Simulation summary

We ran r²SCAN on Pt₃NiZn (No. 63) (spin polarization neglected) and found that its near-Fermi-level density of states (DOS, window half-width ≈ 0.2 eV) is 1.087 states/eV per atom and its ΔE relative to the ferromagnetic (FM) start is 167.8 meV per Ni atom. When low-temperature orthorhombic La₂NiO₄ (pressure: 10 GPa) is calculated with PBEsol, the magnetic moment is 0.08 Bohr magnetons per atom. We ran SevenNet-l3i5 (machine-learned potential) on Y5As (R-3m) and found that its bulk modulus B_0 is 46 GPa. When Ni₅PbSi (No. 123) is calculated with HSE06, the calculated band gap is 0.00 eV. When Sr₂Bi₂O₇ (No. 12) is calculated with PBEsol, the Debye temperature from elastic constants is 224.7 K. We ran PBEsol on cubic germanium monotelluride (No. 225) and found that its average volume per atom is 25.8 Å³/atom. In the lab, it shows a volume of 27.27 Å³/atom (diffraction). We ran HSE06 on Na2Fe2OSe2 (I4/mmm) (spins parallel) and found that its highest spin magnetic moment among all atomic sites is 3.570 μB. As measured, Na2Fe2OSe2 (I4/mmm) has an ordered moment of 3 μB (powder, for Fe, 57Fe Mössbauer hyperfine field extrapolated to 0 K). When LaMnSiN (No. 129) (FM ordering) is calculated with HSE12, the magnetic moment is 0.78 Bohr magnetons per atom.